crystal & space group & system & functional & remark & result & measured \\
\hline
LiHfZr$_{2}$ & Pmm2 & -0.75% uniaxial strain along [001] & PW91 & - & density of states within about 0.2 eV of the Fermi level 1.238 states/eV per atom; mean Fermi velocity 2.429 10⁵ m/s & - \\
SiGe$_{9}$ & Imm2 & -1% biaxial strain in the (100) plane & SevenNet-l3i5 (machine-learned potential) & - & energy relative to the unstrained cell 1.676 meV/atom; mean in-plane stress, positive in tension -1.152 GPa & - \\
CdIn$_{2}$Se$_{4}$ (cadmium indium selenide) & P$\bar{4}$2m & -0.5% biaxial strain in the (001) plane & HSE06@PBE & - & calculated smallest direct gap 1.696 eV & unstrained CdIn2Se4 (P-42m): smallest direct gap 1.72 eV (photocurrent spectral response in a photoelectrochemical cell) \\
Sr$_{2}$GaTaN$_{4}$ & P4mm & - & HSE06@PBE & - & calculated smallest direct gap 2.501 eV & - \\
SnO$_{2}$ (tin dioxide) & P6$_{2}$22 & at 4 GPa & GGA-PBEsol & - & mean electron mass 0.37 electron masses & SnO2 (P42/mnm) at ambient pressure: electron mass 0.3 m_e (density-of-states) \\
CsCl-type YZn & - & - & GGA-PBE & without LO-TO splitting & top optical phonon 140 cm⁻¹ & - \\
WMo$_{3}$Se$_{2}$Te$_{6}$ & Cm & -1% uniaxial strain along [010] & rev-vdW-DF2 & - & lattice constant a 28.47 Å; lattice constant b 3.442 Å; lattice constant c 6.028 Å; density 8.002 g/cm³; mean distance to the nearest neighbour 2.638 Å; shortest distance from W to its first shell of neighbours 2.544 Å & - \\
CsKBr$_{2}$ & P$\bar{3}$m1 & +1.5% biaxial strain in the (0001) plane & GGA-PBE & - & energy relative to the unstrained cell 1.262 meV/atom; mean in-plane stress, positive in tension 0.305 GPa & - \\
Cd$_{2}$SSe & - & isolated sheet & PBE0@PBE & - & calculated band gap 1.64 eV & - \\
Cs$_{2}$GeCl$_{6}$ (cesium hexachlorogermanate) & Fm$\bar{3}$m & -0.75% biaxial strain in the (001) plane & PBE0@PBE & - & calculated smallest direct gap 4.227 eV & - \\
GeS & R3m & -3% biaxial strain in the (0001) plane & GGA-PBEsol & doubtful; without LO-TO splitting & top optical phonon 153 cm⁻¹ & - \\
SiTi & Fm$\bar{3}$m & -1% biaxial strain in the (001) plane & GGA-PBE & - & density 3.876 g/cm³; mean distance to the nearest neighbour 2.523 Å; shortest distance from Si to its first shell of neighbours 2.523 Å; longest distance from Si to its first shell of neighbours 2.557 Å; strain normal to the (001) plane 0.352 % & unstrained SiTi (Pnma): density 4.21 g/cm³ (X-ray) \\
PtCoO$_{2}$ delafossite & - & +0.75% biaxial strain in the (11-20) plane & PET-OMAD-S (machine-learned potential) & - & energy relative to the unstrained cell 1.852 meV/atom; mean in-plane stress, positive in tension 3.924 GPa & - \\
Sr$_{2}$PbSnO$_{6}$ & I4/m & at 6 GPa & GLLB-SC & - & mean electron mass 0.32 electron masses & - \\
Au2PdSn & Fm-3m & - & GGA-PBEsol & - & density of states within about 0.2 eV of the Fermi level 0.476 states/eV per atom; mean Fermi velocity 7.303 10⁵ m/s & - \\
rock-salt zinc oxide & - & - & r²SCAN & without LO-TO splitting & top optical phonon 231 cm⁻¹ & ZnO (P63mc): highest zone-centre phonon 552 cm⁻¹ (the silent B1 mode, at 10 K, by inelastic neutron scattering, on a single crystal) \\